{"formula": "Ti₈C₃N₂", "sg": "C2/m", "case": "Bi_Ti defect (next to 3 C and 1 N), 1/16 substitution", "xc": "r2SCAN+rVV10+SOC", "remark": "doubtful: it includes the strain energy of another functional's geometry", "energy of substitution [eV]": 6.27}
{"formula": "Ti₃Zn₃N", "sg": "Fd3̄m", "case": "substitutional vanadium impurity at the titanium site, 1/12 substitution", "xc": "HSE06 hybrid DFT", "energy of substitution [eV]": 0.55}
{"formula": "In6GaAlN8", "sg": "Pm", "case": "neutral In vacancy (site 4 of 6), 32-atom cell", "xc": "HSE06 hybrid DFT", "calculated widest band gap in the vicinity of the Fermi level [eV]": 1.097, "calculated electronic gap between occupied and empty levels [eV]": 1.097, "total spin magnetic moment of the cell [Bohr magnetons]": 3, "largest local magnetic moment (spin contribution) [Bohr magnetons]": 0.724}
{"formula": "Mn₅ZnGa₂", "sg": "I4/mmm", "xc": "r2SCAN+SOC", "D(E) averaged from about 0.2 eV below to about 0.2 eV above EF [states/eV per atom]": 0.742, "largest local magnetic moment (spin contribution) [Bohr magnetons]": 3.217, "maximum absolute local orbital moment [Bohr magnetons]": 0.002}
{"formula": "Sc₃TiFe₈", "sg": "R3m", "xc": "r2SCAN meta-GGA", "remark": "doubtful", "D(E) averaged from about 0.4 eV below to about 0.4 eV above EF [states/eV per atom]": 0.519, "spin polarization ratio near the Fermi energy [%]": -22.28, "largest local magnetic moment (spin contribution) [Bohr magnetons]": 2.519}
{"formula": "CdHg2STe2", "sg": "Imm2", "case": "(100) surface, 6.7 Å film", "xc": "HISS+SOC", "CBM depth below vacuum [eV]": 4.16}
{"formula": "HfNb₄N₅ (100) surface", "sg": "I4/m", "case": "3.5-Å-thick slab", "xc": "GGA-PBEsol", "work function [eV]": 3.44}
{"formula": "Ga₅NP₃As (112̄0) surface", "sg": "R3m", "case": "5.6-Å-thick slab", "xc": "PET-OMAD-S+D3(BJ) (machine-learned potential)", "surface formation energy [J m⁻²]": 1.01}
{"formula": "PtCu₂Al (110) surface", "sg": "F4̄3m", "case": "8.4-Å-thick slab", "xc": "WC", "remark": "doubtful: it includes the strain energy of another functional's geometry", "surface formation energy [J m⁻²]": 1.77}
{"formula": "TiMo₂RuN₄ (112̄0) surface", "sg": "P3̄m1", "case": "7.1-Å-thick slab", "xc": "PET-MAD-S 1.6 (machine-learned potential)", "surface formation energy [J m⁻²]": 2.38}
{"formula": "SiGeS4", "sg": "P21", "xc": "r2SCAN meta-GGA", "remark": "doubtful: it includes the strain energy of another functional's geometry", "ΔH_mix relative to SiS₂ (P21/c) and GeS₂ (P21/c) [meV/atom]": -0.003}
{"formula": "Hf₄NbC₂N₃", "sg": "Cm", "xc": "HSE06 hybrid DFT", "calculated energy gap [eV]": 0.00}
{"formula": "Ba₃SiO₅ (tribarium silicate)", "sg": "P4̄3m", "xc": "GGA-PBEsol", "average volume per atom [A^3/atom]": 18.2, "observed": "Ba3SiO5 (I4/mcm): volume 16.62 Å³/atom (diffraction)"}
{"formula": "AgZnPO4", "sg": "I-4", "case": "(100) surface, 7.7 Å film", "xc": "r2SCAN+rVV10", "surface formation energy [J m⁻²]": 0.77}
{"formula": "β-HgS", "sg": "F-43m", "case": "Pb substituting for Hg, 3.7% Pb", "xc": "PBEsol+D3(BJ)", "remark": "doubtful", "total spin magnetic moment of the cell [Bohr magnetons]": 0.248, "largest local magnetic moment (spin contribution) [Bohr magnetons]": 0.049}
{"formula": "Pd3In", "sg": "Pm-3m", "xc": "rev-vdW-DF2", "D(E) averaged from about 0.4 eV below to about 0.4 eV above EF [states/eV per atom]": 0.755}
{"formula": "Y₄CoPd", "sg": "C2/c", "xc": "DFT-LDA", "remark": "doubtful: it includes the strain energy of another functional's geometry", "E_f [eV per atom]": -0.33}
{"formula": "La₂PdNi₄Sb₃", "sg": "P4̄m2", "case": "V_Sb⁰ defect (5-fold site), periodic cell with 30 atoms", "xc": "HSE06 hybrid DFT", "D(E) averaged from about 0.4 eV below to about 0.4 eV above EF [states/eV per atom]": 0.444}
{"formula": "CdZnGe₂As₄", "sg": "I4̄", "xc": "r2SCAN meta-GGA", "C44 [GPa]": 49.13, "Voigt-Reuss-Hill Poisson ratio ν_VRH": 0.264, "polycrystalline longitudinal sound velocity [km/s]": 4.621, "transverse elastic wave velocity in the polycrystal [km/s]": 2.616, "θD^el [K]": 301.0}
{"formula": "BaTl₂Cr₂O₈", "sg": "R3̄m", "case": "Tl_Cr⁰ defect, periodic cell with 26 atoms", "xc": "r2SCAN meta-GGA", "calculated widest band gap in the vicinity of the Fermi level [eV]": 0.833, "calculated electronic gap between occupied and empty levels [eV]": 0.000}
{"formula": "Bi₂Sb₂S₃Te₃", "sg": "Pm", "case": "2D sheet, 2L", "xc": "HSEsol+SOC", "remark": "doubtful: the gap is so narrow that the bands may be inverted", "me* [m_e]": 0.14}
{"formula": "RhMn₃Te₈", "case": "2D sheet", "xc": "HISS", "remark": "doubtful: this k-mesh is coarse for a metal", "work function [eV]": 5.00}
{"formula": "ZrZn2Al5", "sg": "P-1", "xc": "r2SCAN meta-GGA", "D(E) averaged from about 0.4 eV below to about 0.4 eV above EF [states/eV per atom]": 0.286}
{"formula": "triclinic copper(II) tungstate", "sg": "P1̄", "xc": "PBEsol+U", "remark": "not the ground state", "largest local magnetic moment (spin contribution) [Bohr magnetons]": 0.001, "observed": "ordered moment 0.67 μB (for Cu)"}
{"formula": "Ga₅AlP₅Sb", "sg": "Pmm2", "xc": "PET-OMat-S+D3(BJ) (machine-learned potential)", "arithmetic mean of the Voigt and Reuss shear moduli [GPa]": 42.01, "Young's modulus E in the Hill approximation [GPa]": 106.2, "Voigt-Reuss-Hill Poisson ratio ν_VRH": 0.264, "Vickers hardness (empirical model) [GPa]": 6.344}
{"formula": "LiPoO₂Br (010) surface", "sg": "P2₁/m", "case": "8.2-Å-thick slab", "xc": "PET-MAD-S 1.6 (machine-learned potential)", "surface formation energy [J m⁻²]": 0.43}
{"formula": "La2ZnGe", "sg": "Fm-3m", "case": "K substituting for La, 1 in 16", "xc": "GGA-PBEsol", "length of lattice vector a [angstrom]": 7.386, "average distance from the impurity site to the 8 nearest atoms [angstrom]": 3.274, "change in average atomic volume [%]": 0.614}
{"formula": "LiLa₂FeO₆", "sg": "R3̄", "case": "In_Li defect, 1/4 substitution", "xc": "r2SCAN meta-GGA", "remark": "not the ground state; doubtful", "total spin magnetic moment of the cell [Bohr magnetons]": 12, "largest local magnetic moment (spin contribution) [Bohr magnetons]": 2.768}
{"formula": "Cs₂TiP₂", "sg": "Ibam", "case": "V_Cs⁰ defect, 30-atom simulation cell, with respect to the elemental phases", "xc": "DFT-LDA", "remark": "doubtful: it includes the strain energy of another functional's geometry", "formation energy [eV]": 1.96}
{"formula": "Mg₂CdZn₃S₆", "sg": "P31m", "xc": "DFT-LDA", "remark": "doubtful: it includes the strain energy of another functional's geometry", "E_f [eV per atom]": -1.05}
{"formula": "gupeiite (triiron silicide)", "xc": "PBEsol+DMFT", "largest persistent d-electron local moment in the paramagnet [Bohr magnetons]": 2.356, "max. instantaneous d moment [Bohr magnetons]": 2.618}
{"formula": "Li2O", "sg": "P42/mnm", "case": "(101) surface, 12.4 Å film", "xc": "HISS", "calculated energy gap [eV]": 4.71, "observed": "bulk Li2O (Fm-3m): band gap 8.0 eV (single crystal)"}